LaFClI in R3m by rVV10 => mean atomic volume 28 Å³/atom
LaNbAl4 in #216 by r2SCAN => lowest zone-center optical phonon frequency (negative if imaginary) 90.60 1/cm
PbAt2 in #186 by r²SCAN+rVV10 => effective mass of electrons 0.22 m_e
LaScCu2 in Fm-3m by r2SCAN => mean atomic volume 21 Å³/atom
CsAgCl2 in #129 by PBEsol => formation energy -1.3 eV/atom
Na3ZnF6 in #146 by SevenNet-l3i5 (machine-learned potential) => Voigt–Reuss–Hill shear modulus 15.10 GPa, VRH Young's modulus 40.51 GPa, elastic stiffness constant C11 67.56 GPa, elastic stiffness constant C12 38.70 GPa, elastic stiffness constant C13 31.69 GPa, elastic stiffness constant C33 50.49 GPa
Hf2TaNb3C4 in C2 by PBEsol => mean density of states in a window of roughly ±0.4 eV centred on EF 0.329 states/eV per atom, Voigt–Reuss–Hill shear modulus 138.1 GPa, VRH Young's modulus 342.4 GPa, maximum zone-centre vibrational frequency of the computational cell 689.4 1/cm, mixing energy relative to HfNb2C2 and HfTa2C2 in the Immm structure -1.299 meV/atom, Poisson's ratio (Hill) 0.240
ZnAgCl3 in #162 by SevenNet-0 (machine-learned potential) => formation energy -0.9 eV/atom
PtPd2 in #164, +3% (0001) biaxial strain, out-of-plane dimension fixed by r2SCAN => mean density of states in a window of roughly ±0.2 eV centred on EF 1.991 states/eV per atom, average electron speed at the Fermi level 2.885 10⁵ m/s, total energy per atom referenced to zero strain 37.05 meV/atom, direction-averaged in-plane stress σip (positive for tension) 11.89 GPa
C2F6S in P21/m, at 2 GPa by HSE06+D3(BJ) (remark: without LO-TO splitting) => top zone-centre optical mode 1890 1/cm
fluorite-type SrCl2 in #225 by HSE03 => computed E_gap 6.4 eV [lab value: band gap = 7.5 eV (Cl K and L2)]
omega-phase Ti, uniaxial [0001] strain of +1.5%, laterally clamped by MEAM (force field) => lowest zone-center optical phonon frequency (negative if imaginary) 77.93 1/cm